Simulation summary

Within r2SCAN meta-GGA, TiAl (P4/mmm) is found to have a formation energy of -0.11 eV per atom. As measured, TiAl (γ, P4/mmm) has a formation enthalpy of -75.32 kJ/mol, or -0.3903 eV/atom (300 K).
CdInAsS (R3m) was studied in PET-OMAD-S (machine-learned potential), where its elastic constant C44 equals 16.91 GPa, its Poisson's ratio (Hill average) equals 0.336, its longitudinal speed of sound in a polycrystal equals 3.984 km/s, its transverse speed of sound in a polycrystal equals 1.981 km/s and its elastic Debye temperature equals 221.7 K.
Within HSE06 hybrid DFT, hcp cobalt ([1-100]–[0001] shear strain: +3%) (remark: doubtful: it relaxed to a cell whose proportions differ from the given one's by over 8%; without LO-TO splitting) is found to have a highest zone-center phonon of 22 cm⁻¹.
AgIn2SbS2 (I-4m2) was studied in SOGGA11-X, where its calculated smallest direct gap equals 1.772 eV.
V3GaC2 (P63/mmc) was studied in rVV10, where its density of states within about 0.4 eV of the Fermi level equals 0.585 states/eV per atom.
TiRh2Ge2 (Fmmm) was studied in PET-OMAD-S (machine-learned potential), where its volume equals 15.6 Å³ per atom.
Within HISS, Rb2AgRhH6 (P-3m1) is found to have a calculated smallest direct gap of 3.768 eV.
Pt2PdAl (P4/mbm) was studied in AM05, where its formation energy equals -0.67 eV per atom.
Ca5B3O9F (Cm) (at 4 GPa) was studied in r2SCAN meta-GGA, where its mean electronic relative permittivity equals 2.821 and its long-wavelength refractive index (mean over directions) equals 1.680.
Cu2SnSTeSe (P21) was studied in r2SCAN meta-GGA, where its volume equals 23.8 Å³ per atom.
Within optB86b-vdW+U, MnPd2O6 (P-31m) is found to have a volume of 11.3 Å³ per atom.
RuTiAl (I4mm) ([110]–[001] shear strain: +4.5%) was studied in r2SCAN meta-GGA, where its mean distance to the nearest neighbour equals 2.554 Å, its shortest distance from Ru to its first shell of neighbours equals 2.550 Å and its longest distance from Ru to its first shell of neighbours equals 2.671 Å.
Within HSE06 hybrid DFT, Ta2Cr3Mn (R-3m) is found to have a density of states within about 0.2 eV of the Fermi level of 0.664 states/eV per atom.
Within HISS, BaCuPF (P4/nmm) is found to have a volume of 19.3 Å³ per atom.
VWAuPt (Pmmm) was studied in DFT-LDA, where its density of states within about 0.2 eV of the Fermi level equals 0.904 states/eV per atom and its mean Fermi velocity equals 3.285 10⁵ m/s.
PdNiSi2 (P4/mmm) (on the lattice of PdNiGa2) was studied in r2SCAN meta-GGA, where its mean distance to the nearest neighbour equals 2.534 Å and its mean distance from the Si site to its 13 nearest neighbours equals 2.704 Å.
Within rVV10, Ni4BiP3Te4 (P3m1) is found to have a density of states within about 0.4 eV of the Fermi level of 0.540 states/eV per atom, a shear modulus (Hill average) of 13.83 GPa, a Young's modulus (Hill average) of 37.73 GPa, an elastic constant C11 of 82.39 GPa, an elastic constant C12 of 38.83 GPa and an elastic constant C13 of 32.30 GPa.
Within HISS, Zr2MoPd (P4/mmm) (in the Ti2MoPd lattice) is found to have a calculated band gap of 0.00 eV.
Within PET-MAD-S 1.6 (machine-learned potential), LiZrIrPb (F-43m) is found to have a longitudinal speed of sound in a polycrystal of 3.959 km/s, a transverse speed of sound in a polycrystal of 1.898 km/s and an elastic Debye temperature of 244.1 K.
Within B3PW91, PbBi2TiO6 (R3) (in the PbBi2ZrO6 lattice) is found to have a calculated band gap of 3.68 eV.
Within PET-OMat-S (machine-learned potential), CaTiIr (P4/nmm) is found to have a volume of 22.4 Å³ per atom.
Within HSE06 hybrid DFT, scandium digermanide (Cmcm) (+3.6% strain applied along the [001] axis) (remark: without LO-TO splitting) is found to have a highest zone-center phonon of 269 cm⁻¹.
Within DFT-LDA, CaAg2S2 (P-3m1) is found to have a calculated smallest direct gap of 0.736 eV.
Within rVV10, InGaSe2Te (Cm) (under biaxial strain of -2.25% in the (001) plane, other dimensions fixed) is found to have an energy relative to the unstrained cell of 9.678 meV/atom and a mean in-plane stress, positive in tension of -2.432 GPa.
Within WC, Pb2Ga2O5 (Ima2) is found to have an electron effective mass of 0.29 electron masses.
CrW2 (C2/m) was studied in HSE06 hybrid DFT, where its bulk modulus equals 310 GPa.
Within HSE06 hybrid DFT, InAlSb2 (P3m1) is found to have a calculated smallest direct gap of 1.057 eV.
Within r2SCAN meta-GGA, La2ZnSi (Pmc21) is found to have a formation energy of -0.57 eV per atom.
HfZrSnS6 (Cm) (+1% isotropic strain within the (001) plane) was studied in HSE06+D3(BJ), where its volume equals 21.9 Å³ per atom.
Within rVV10, TlF (P4/nmm) is found to have a volume of 21.5 Å³ per atom. As measured, it has a volume of 21.91 Å³/atom (diffraction).
Within r2SCAN meta-GGA, Li2ZnCl2Br2 (Cmmm) (remark: without LO-TO splitting) is found to have a highest zone-center phonon of 329 cm⁻¹.
Within PET-OMAD-S (machine-learned potential), Y2HfTi3Ir4 (C222) (-0.8% strain applied along the [100] axis) is found to have a lowest optical phonon at the zone centre (negative if imaginary) of 62.16 cm⁻¹.